DFT results

Task: estimate the r²SCAN result for ordered Sn0.5Si0.5O2 (space group Pc) (+4.5% biaxial strain in the (001) plane).
Answer: mh* (harmonic average over directions) 5.303 m₀, E_strain 5.448 meV atom⁻¹ and mean in-plane stress (negative in compression) 1.398 GPa

Task: estimate the PBE result for KSbSe2 (space group P2/c) (+3% uniaxial strain along [001]).
Answer: longest Sb–neighbour distance in the first coordination sphere 2.967 Å and strain averaged over the two transverse directions -0.809 %

Q: What does PBE give for MoCo2Al (space group Fm-3m) (+3% uniaxial strain along [001])?
A: The electronic DOS in a window of about ±0.2 eV centered on the Fermi energy is 0.925 states/eV per atom, the mean magnitude of the group velocity on the Fermi surface is 2.430 10⁵ m/s, the spin polarization around the Fermi energy is 6.05 % and the max. atomic spin moment ms is 1.025 μ_B.

Q: What does HSE06@PBE give for ordered MoS0.5Se1.5 (space group P3m1) (+1.5% biaxial strain in the (0001) plane, other dimensions held)?
A: The calculated band gap is 1.09 eV.

Task: estimate the PBE result for inverse spinel Cd2SnO4 (space group Imma).
Answer: lattice parameter a 6.497 Å, cell length b 6.540 Å, lattice constant c 9.538 Å, ρ 6.679 g cm⁻³, mean distance to the closest neighbouring atom 2.137 Å and minimum distance from Sn to any other atom 2.057 Å

Q: What does LDA give for Si2GeSn (space group P-4m2) (+1% biaxial strain in the (001) plane) (remark: doubtful: the gap is so narrow that the bands may be crossed or inverted)?
A: The calculated band gap is 0.13 eV.

Q: What does RPBE give for Na3As-type sodium antimonide (+1.6% biaxial strain in the (0001) plane)?
A: The calculated band gap is 0.34 eV.
Measurements on Na3Sb (hexagonal, Na3As type, P63/mmc) find a band gap of 1.1 eV (n-type).

Task: estimate the bond-order (force field) result for ordered CdSe0.5Te0.5 (space group P3m1) (-1.6% biaxial strain in the (0001) plane).
Answer: volume 30.1 Å³/atom

Task: estimate the PBEsol result for anti-Ruddlesden-Popper Ca4Sb2O (space group I4/mmm).
Answer: mh* (harmonic average over directions) 0.253 m₀

Q: What does PBEsol+SOC give for C1b NiMnSb?
A: The magnetic moment is 1.33 μB/atom.
Measurements on NiMnSb (F-43m) find a saturation moment per atom of 1.4 μB (ground state).

Task: estimate the PET-OMAD-S+D3(BJ) (machine-learned potential) result for tantala (space group Pmm2) (-1% biaxial strain in the (001) plane).
Answer: E_strain 2.840 meV atom⁻¹ and mean in-plane stress (negative in compression) -3.715 GPa

Task: estimate the PBEsol result for spinel zinc chromite (-2.4% biaxial strain in the (001) plane) (remark: not the ground state).
Answer: max. atomic spin moment ms 2.373 μ_B, E_strain 9.694 meV atom⁻¹ and mean in-plane stress (negative in compression) -6.465 GPa

Task: estimate the PBE result for Pt2NiGe2 (space group Amm2) (+0.5% uniaxial strain along [100]).
Answer: longest Ge–neighbour distance in the first coordination sphere 2.736 Å and strain averaged over the two transverse directions -0.256 %

Q: What does HSEsol give for NbW2ReS8 (space group Pmm2)?
A: The calculated minimum vertical band gap is 1.809 eV.

Task: estimate the SevenNet-0 (machine-learned potential) result for Sr2BiTaO6 (space group P4/mmm) (remark: without LO-TO splitting).
Answer: ω_max(Γ) 730 cm⁻¹

Q: What does LAK give for HfZrTi2Ge4Si4 (space group C222) (-0.75% uniaxial strain along [010])?
A: The electronic DOS in a window of about ±0.4 eV centered on the Fermi energy is 0.315 states/eV per atom.

Task: estimate the PBE0 result for gallium antimonide.
Answer: calculated minimum vertical band gap 1.337 eV
Experiment gives it a band gap of 0.72 eV (sphalerite, at Γ).

Q: What does PBEsol give for titanium(IV) sulfide (space group I-42d)?
A: The CBM effective mass is 1.29 m₀.
Measurements on TiS2 (C6, P-3m1) find an electron mass of 1.5 m_e (single crystal, 9e+20 carriers per cm³, 298 K, n-type, Ti-rich).

Q: What does PBEsol give for FeNi3 (space group Pmmm)?
A: The volume is 10.6 Å³/atom.
As measured, FeNi3 (Pm-3m) has a volume of 11.14 Å³/atom (diffraction).

Task: estimate the HSE06@PBE result for SnSrHf2O6 (space group P4/mmm).
Answer: calculated band gap 4.16 eV

Q: What does PBE give for TaW3S4Se4 (space group P3m1)?
A: The calculated band gap is 0.00 eV.

Task: estimate the rev-vdW-DF2 result for PbZnO2 (space group Pmma) (on the lattice of SnZnO2).
Answer: mean distance to the closest neighbouring atom 2.070 Å and average distance from the Pb site to its 4 nearest neighbors 2.325 Å

Q: What does PBE give for Ta6CN2 (space group P312)?
A: The electronic DOS in a window of about ±0.2 eV centered on the Fermi energy is 0.305 states/eV per atom, the polycrystalline shear modulus in the Voigt-Reuss-Hill approximation is 151.8 GPa, the VRH-averaged elastic modulus E is 385.7 GPa, the elastic stiffness coefficient c11 is 474.1 GPa, the elastic stiffness coefficient c12 is 173.4 GPa and the elastic stiffness coefficient c13 is 185.3 GPa.

Task: estimate the PBE result for TiRuIr2O8 (space group Pmmm).
Answer: volume 10.8 Å³/atom